DFT results

Q: What does PBEsol give for CoNiGeSi [Pmn21]?
A: The density of states within about 0.4 eV of the Fermi level is 0.380 states/eV per atom.

Task: estimate the PBE result for a (11-20)-oriented surface of Si<sub>2</sub>CGe [P3m1, No. 156] (5.2 Å thick film).
Answer: density of states within about 0.2 eV of the Fermi level 0.254 states/eV per atom

Task: estimate the vdW-DF-cx result for the point defect Ni<sub>Si</sub><sup>0</sup> in δ-dinickel silicide (calculated in a cell of 24 atoms).
Answer: density of states within about 0.4 eV of the Fermi level 0.568 states/eV per atom

Q: What does LDA give for the point defect Al<sub>Si</sub> (next to 4 C) in ordered Ge<sub>0.5</sub>SiSn<sub>0.5</sub>C [P3m1, No. 156] (sublattice concentration 1/8) (remark: doubtful: it includes the strain energy of another functional's geometry)?
A: The substitution energy is -0.96 eV.

Task: estimate the PET-OMat-S (machine-learned potential) result for ordered ScAs<sub>0.75</sub>P<sub>0.25</sub> [Pm-3m, No. 221].
Answer: energy of formation -1.39 eV per atom

Task: estimate the PBEsol result for IrCoSi<sub>4</sub> [R-3m, No. 166].
Answer: volume 13.8 Å³ per atom

Q: What does r2SCAN give for Cs<sub>4</sub>BiNbCl<sub>12</sub> [R-3m, No. 166]?
A: The energy of formation is -1.85 eV per atom.

Task: estimate the LDA result for the point defect Sn<sub>Ge</sub> (site 2 of 3) in ordered WGe<sub>0.75</sub>Si<sub>1.25</sub> [Amm2, No. 38] (sublattice concentration 1/6).
Answer: density of states within about 0.4 eV of the Fermi level 0.194 states/eV per atom

Q: What does PBE give for Cs<sub>2</sub>Rb<sub>2</sub>WSeO<sub>6</sub> [P3, No. 143] (remark: doubtful: it includes the strain energy of another functional's geometry)?
A: The energy of mixing from Cs4WSeO6 and Rb4WSeO6 in the P3 structure is 5.978 meV/atom.

Task: estimate the PBE result for the point defect Vac<sub>V</sub><sup>0</sup> in a sheet of vanadium disulfide (calculated in a cell of 36 atoms).
Answer: work function 5.56 eV

Q: What does LDA give for a (11-20)-oriented surface of In<sub>2</sub>ScAlAs<sub>4</sub> [P3m1, No. 156] (6.3 Å thick film)?
A: The calculated band gap is 0.89 eV.

Q: What does PBEsol give for the (110) surface of Nb2WCrN2 [P4mm] (8.7 Å film) (remark: doubtful)?
A: The density of states within about 0.2 eV of the Fermi level is 0.480 states/eV per atom.

Q: What does MACE-MPA-0 (machine-learned potential) give for a neutral antimony-site vacancy (V_{Sb}) in a sheet of GeBiSbTe4 (pure-element reservoirs, 28-atom supercell)?
A: The defect formation energy is 0.83 eV.

Task: estimate the r²SCAN+D4 result for the point defect Zn<sub>In</sub> (3-fold site) in GaInO<sub>3</sub> [R3, No. 146] (25% Zn substitution).
Answer: net spin moment of the cell 1 μB and largest spin moment on one atom 0.147 μB

As measured, MnTe (NiAs type, P63/mmc) has an ordered moment of 5 μB (for Mn).
Q: What does PBE give for manganese telluride [P-3m1, No. 164]?
A: The density of states within about 0.4 eV of the Fermi level is 0.432 states/eV per atom and the largest spin moment on one atom is 3.762 μB.

Q: What does PBE give for Al2TaNbO8 [Cm]?
A: The mean electron mass is 2.25 electron masses.

Task: estimate the PET-OMat-S (machine-learned potential) result for Gd<sub>2</sub>ThFe<sub>9</sub> [R3m, No. 160].
Answer: bulk modulus 93 GPa

Task: estimate the mBJ result for the point defect F<sub>O</sub> (site 4 of 5) in AlPb<sub>2</sub>TaO<sub>6</sub> [Pmm2, No. 25] (8.33% F substitution).
Answer: calculated widest gap near the Fermi level 2.690 eV and calculated gap between filled and empty levels 0.000 eV

Q: What does PET-OMat-S (machine-learned potential) give for a (110)-oriented surface of vacancy-ordered double perovskite cesium hexabromoplatinate [Fm-3m, No. 225] (3.8 Å thick film)?
A: The surface energy is 0.08 J/m².

Task: estimate the PET-OMat-S (machine-learned potential) result for the point defect Ce<sub>In</sub> in rhombohedral indium(III) oxide (sublattice concentration 1/12).
Answer: substitution energy -4.40 eV

Task: estimate the r2SCAN result for a (10-10)-oriented surface of titanium monosilicide [P6<sub>3</sub>/mmc, No. 194] (8.9 Å thick film).
Answer: density of states within about 0.2 eV of the Fermi level 0.511 states/eV per atom

Task: estimate the SCAN result for LaCu<sub>4</sub>Ni [Cmmm, No. 65].
Answer: calculated band gap 0.00 eV

Task: estimate the r2SCAN result for Ba<sub>2</sub>TiNbO<sub>6</sub> [P4/mmm, No. 123] (remark: doubtful: it includes the strain energy of another functional's geometry).
Answer: energy of formation -3.23 eV per atom

Q: What does PBEsol give for a (100)-oriented surface of ordered GaP<sub>0.4</sub>As<sub>0.6</sub> [Imm2, No. 44] (7.9 Å thick film)?
A: The electron affinity is 4.11 eV.

Q: What does PBE+D3(BJ) give for a sheet of ZnSnBr6 [R3] (3 layers)?
A: The cleavage energy is 0.21 J/m².

Q: What does LDA give for the point defect Se<sub>As</sub> (site 2 of 3) in ordered InP<sub>0.5</sub>As<sub>0.5</sub> [P3m1, No. 156] (sublattice concentration 1/9)?
A: The lattice constant a is 4.221 Å, the lattice constant c is 20.51 Å, the mean distance from the doped site to its 4 nearest neighbours is 2.703 Å and the change in volume per atom is 1.047 %.

Experimentally, PbSe0.5Te0.5 (alloy, Fm-3m) has a band gap of 0.3 eV (300 K, optical gap).
Q: What does PBEsol give for ordered PbSe<sub>0.5</sub>Te<sub>0.5</sub> [Pm, No. 6]?
A: The calculated widest gap near the Fermi level is 0.525 eV and the calculated gap between filled and empty levels is 0.525 eV.

Task: estimate the PW91 result for the (010) surface of Ta2NbN3 [Imm2] (4.5 Å film).
Answer: density of states within about 0.2 eV of the Fermi level 0.698 states/eV per atom

Task: estimate the RPBE+D3 result for a 2D sheet of ordered InSe<sub>0.75</sub>S<sub>0.25</sub> [Pmn2<sub>1</sub>, No. 31] (1 layer thick).
Answer: calculated smallest direct gap 1.824 eV

Task: estimate the PET-MAD-S 1.6 (machine-learned potential) result for ordered Cd<sub>0.5</sub>Zn<sub>0.5</sub>Se [P3m1, No. 156].
Answer: volume 25.7 Å³ per atom

Task: estimate the LDA result for CuPt [P4/mmm, No. 123] (remark: doubtful).
Answer: density of states within about 0.2 eV of the Fermi level 0.925 states/eV per atom

Q: What does PBE0+D3(BJ) give for a (100)-oriented surface of ordered YSc<sub>0.5</sub>In<sub>0.5</sub>N<sub>2</sub> [I-4m2, No. 119] (12.0 Å thick film)?
A: The electron affinity is 1.73 eV.